Benchmark for FeSb3 skutterudite

### Lattice constant a
| source | value | notes |
|---|---|---|
| PBE | 9.183 Å | calculated |
| PBEsol | 9.045 Å | calculated |
| measured | 9.212 Å | skutterudite |

### Bulk modulus
| source | value | notes |
|---|---|---|
| r²SCAN | 72 GPa | calculated |
| SevenNet-0 (machine-learned potential) | 79.02 GPa | calculated |
| PBEsol | 91.48 GPa | calculated |
| measured | 86 GPa | skutterudite (CoAs3 type), powder, high-pressure XRD |